Calculations on AgMg(SeO₃)₂ in C2/m with r2SCAN meta-GGA yield a max. atomic-sphere spin moment ms of 0.41 Bohr magnetons.
As measured, MgV2O4 (tetragonally distorted spinel, I-4m2) has an ordered moment of 0.47 μB (for V, neutron diffraction). Calculations on MgV₂O₄ in Cm with r2SCAN+U yield a max. atomic-sphere spin moment ms of 1.50 Bohr magnetons.
Calculations on Tl₂PuO₄ in C2/m with r2SCAN+U yield a max. atomic-sphere spin moment ms of 1.78 Bohr magnetons.
Calculations on ZrCoAu in Cmcm with r2SCAN meta-GGA yield a max. atomic-sphere spin moment ms of 1.31 Bohr magnetons.